We ran PET-OMat-S (machine-learned potential) on TiMo6Al in Pm-3 and found that its mean atomic volume is 15.7 Å^3/atom.

When Sr2PbNbO6 in P4/mmm (on the lattice of Sr2TiNbO6) is calculated with WC, the density of states N(E) averaged over approximately EF ± 0.2 eV is 0.240 states/eV per atom.

We ran rSCAN on GaAl3Sb2As2 in R3m and found that its enthalpy of formation is -0.37 eV atom⁻¹.

We ran DFT (PBEsol) on SrPbSn2O6 in P4/mmm and found that its average electron effective mass is 0.24 mₑ.

When Zn3SSe2 in P-3m1 is calculated with DFT-LDA, the mean atomic volume is 17.1 Å^3/atom.

We ran MACE-MPA-0 (machine-learned potential) on Li2ZnSnS4 in Pmn21 and found that its lowest optical-branch frequency at the BZ center (negative for an imaginary mode) is 57.41 cm-1.

We ran PET-MAD-S 1.6 (machine-learned potential) on BaLaAg10 in Pmmm (remark: without LO-TO splitting) and found that its highest-frequency Γ mode without LO–TO splitting is 167 cm-1.

When TaMo2ReS8 in P3m1 is calculated with PBE+D3(BJ), the density of states N(E) averaged over approximately EF ± 0.4 eV is 0.368 states/eV per atom, the spin polarization near EF is 9.93 % and the max. atomic spin moment ms is 0.355 μ_B.

We ran DFT (PBE) on K2ClBr in P4/mmm (on the lattice of Tl2ClBr) and found that its c33 is 40.36 GPa, its c44 is 1.91 GPa and its Poisson's ratio from the Hill-averaged bulk and shear moduli is 0.323.

We ran DFT (PBE) on hexagonal close-packed zirconium (remark: without LO-TO splitting) and found that its highest-frequency Γ mode without LO–TO splitting is 151 cm-1.

We ran DFT (r2SCAN) on CdHg3Zn2O6 in P3m1 (at 3 GPa) and found that its computed E_gap is 0.00 eV.

We ran DFT (r2SCAN) on SnZnSeTe in P4/mmm and found that its density of states N(E) averaged over approximately EF ± 0.2 eV is 0.261 states/eV per atom and its ⟨vF⟩ is 7.760 10⁵ m/s.

We ran SevenNet-l3i5 (machine-learned potential) on ThPd2Si2 in I4/mmm (+0.8% biaxial strain in the (001) plane) (remark: without LO-TO splitting) and found that its highest-frequency Γ mode without LO–TO splitting is 404 cm-1.

We ran GFN1-xTB (tight binding) on a sheet of WSSe (+2% uniaxial strain along a shortest lattice vector) and found that its directionally averaged hole effective mass (harmonic mean) is 0.718 mₑ, its strain energy is 3.927 meV per atom and its uniaxial stress as force per unit width (positive for tension) is 2.012 N/m.

We ran DFT (PBE) on Mg2CuO2Cl2 in I4/mmm and found that its density of states N(E) averaged over approximately EF ± 0.2 eV is 0.127 states/eV per atom.

We ran LDA (VWN) on TiAgGa2 in Fm-3m and found that its density of states N(E) averaged over approximately EF ± 0.2 eV is 0.961 states/eV per atom, its ⟨vF⟩ is 2.802 10⁵ m/s and its max. atomic spin moment ms is 0.039 μ_B.

When sodium orthoantimonate (Na3SbO4) in P-43n (-1% biaxial strain in the (111) plane) is calculated with PW91, the average electron effective mass is 0.43 mₑ.

When MnFe2Ni3 in Pmmm (-1.5% biaxial strain in the (100) plane) is calculated with PET-OMat-S (machine-learned potential), the strain energy is 5.189 meV per atom and the mean in-plane stress σ∥ (positive = tensile) is -4.899 GPa.

We ran DFT-LDA on MnCoPdNi in Pmmm (-3% biaxial strain in the (100) plane, other dimensions held) and found that its density of states N(E) averaged over approximately EF ± 0.2 eV is 1.508 states/eV per atom, its ⟨vF⟩ is 2.129 10⁵ m/s, its spin polarization near EF is 8.94 % and its max. atomic spin moment ms is 2.807 μ_B.

When chromium vanadate (CrVO4) in Cmmm is calculated with DFT (PBEsol), the total magnetic moment per atom is 0.50 μ_B/atom.

When W3MoSi8 in C2/m (at 10 GPa) is calculated with DFT (PBEsol), the density of states N(E) averaged over approximately EF ± 0.4 eV is 0.115 states/eV per atom.

When a 2D slab of zirconium nitride bromide (ZrNBr) (on the lattice of ZrNCl) is calculated with PW91, the electron affinity (EA) is 4.55 eV.

We ran DFT (PBE) on BiIn3O6 in R3 and found that its unit cell dimension a is 5.715 Å, its cell parameter along the c axis is 14.99 Å, its mass density is 7.631 g/cc, its mean nearest-neighbour distance is 2.187 Å, its shortest Bi–X distance (X in the first shell) is 2.335 Å and its maximum first-shell bond length around bismuth is 2.459 Å.

Experimentally, Sr2CaMoO6 (P21/c) has an optical gap of 2.7 eV (at room temperature, from the onset of optical absorption). We ran GLLB-SC on Sr2CaMoO6 in Fm-3m and found that its computed smallest direct gap is 4.159 eV.

When Pb3S2Se in P-3m1 is calculated with DFT (r2SCAN) (remark: without LO-TO splitting), the highest-frequency Γ mode without LO–TO splitting is 231 cm-1.

When Sr2OCl2 in Cmmm (at 6 GPa) is calculated with GLLB-SC (remark: doubtful), the directionally averaged hole effective mass (harmonic mean) is 2.438 mₑ.

When K2CuBiI6 in Fm-3m is calculated with DFT (PBEsol), the mean atomic volume is 39.3 Å^3/atom.

We ran DFT (r2SCAN) on Li3Ni3VO8 in R-3m and found that its total magnetic moment per atom is 0.27 μ_B/atom.

When Mg2GeSiN4 in P21 (-1% biaxial strain in the (010) plane) is calculated with DFT (PBEsol), the average electron effective mass is 0.31 mₑ.

When double perovskite cesium silver antimony bromide in Fm-3m is calculated with PET-OMat-S (machine-learned potential), the Voigt–Reuss–Hill shear modulus is 7.48 GPa, the VRH Young's modulus is 20.21 GPa, the c11 is 31.38 GPa, the c12 is 18.30 GPa, the c44 is 8.18 GPa and the Poisson's ratio from the Hill-averaged bulk and shear moduli is 0.351.

When MgZnO2 in P-4m2 is calculated with rigid-ion Morse (force field), the Voigt–Reuss–Hill shear modulus is 33.76 GPa, the VRH Young's modulus is 93.53 GPa, the c11 is 203.3 GPa, the c12 is 76.74 GPa, the c13 is 127.1 GPa and the c33 is 152.5 GPa.

When In4Al2P5Sb in Pm (-3% uniaxial strain along [001]) is calculated with HSE06@PBE, the computed E_gap is 1.12 eV.